DFT results

At the PBE+D3(BJ) level, the (010) surface of Al5PAs3Sb [Imm2] (4.1 Å film) shows a CBM depth below vacuum of 3.59 eV. According to DFT-PBE, a sheet of HfSSe [C2/m] (2 layers) has a CBM depth below vacuum of 5.24 eV. At the PBE+D3 level, a Na$_2$BrCl(110) slab [P4/mmm, tetragonal] (film thickness 14.4 Å) shows a CBM depth below vacuum of 2.05 eV. At the DFT (LDA) level, a nanosheet of hafnium(IV) selenide [P6$_3$/mmc, hexagonal] (thickness 1 layer) shows a CBM depth below vacuum of 5.78 eV. At the DFT-PBEsol level, a cadmium indium selenide(101) slab [I-42m, tetragonal] (film thickness 15.5 Å) shows a CBM depth below vacuum of 4.87 eV. According to DFT-PBEsol, a zinc monoxide(10-10) slab (film thickness 11.4 Å) has a CBM depth below vacuum of 5.04 eV. In the lab, the (10-10) surface of ZnO (P63mc) shows an electron affinity of 4.6 eV ((10-10) face). At the rev-vdW-DF2 level, the (010) surface of LiSbSe2 [P21/m] (11.5 Å film) shows a CBM depth below vacuum of 4.72 eV. At the DFT-PBEsol level, a CdYRbAs$_2$(010) slab [Cmc2$_1$, orthorhombic] (film thickness 15.0 Å) shows a CBM depth below vacuum of 3.11 eV. According to DFT-PBE, a nanosheet of 4H-stannic sulfide [P6$_3$mc, hexagonal] (3L) (remark: doubtful) has a CBM depth below vacuum of 5.63 eV. Experimentally, SnS2 (P-3m1) has an electron affinity of 4.16 eV (single crystal, 300 K, slight surface contamination, possible band bending, XPS and IPES). According to DFT (LDA), a Na$_3$CsO$_2$(100) slab [C2/m, monoclinic] (film thickness 20.1 Å) has a CBM depth below vacuum of 1.39 eV. At the DFT (r2SCAN) level, an α-tungstia(100) slab [P4/ncc, tetragonal] (film thickness 13.1 Å) shows a CBM depth below vacuum of 7.55 eV. Experimentally, WO3 (P21/c) has an electron affinity of 6.4 eV. According to DFT-PBEsol, V$_{\mathrm{Te}}^{0}$ in a sheet of indium(II) telluride (36-atom supercell) has a CBM depth below vacuum of 4.60 eV. At the HSE06@PBE level, a GeSiO$_4$(100) slab [Cmmm, orthorhombic] (film thickness 12.3 Å) shows a CBM depth below vacuum of 4.99 eV. At the RPBE+D3 level, a Bi$_4$S$_3$Te$_3$(010) slab [Cm, monoclinic] (film thickness 6.3 Å) (remark: doubtful: the cell's symmetry or starting geometry may have kept it from a lower structure) shows a CBM depth below vacuum of 4.13 eV. According to HSE06@PBE, a sheet of GeS2 [P42/nmc] (1 layer) has a CBM depth below vacuum of 3.74 eV. At the rev-vdW-DF2 level, a nanosheet of diantimony triselenide [Pnma, orthorhombic] (3L) shows a CBM depth below vacuum of 4.62 eV. When Sb2Se3 (Pnma) is measured, the electron affinity is 4.15 eV.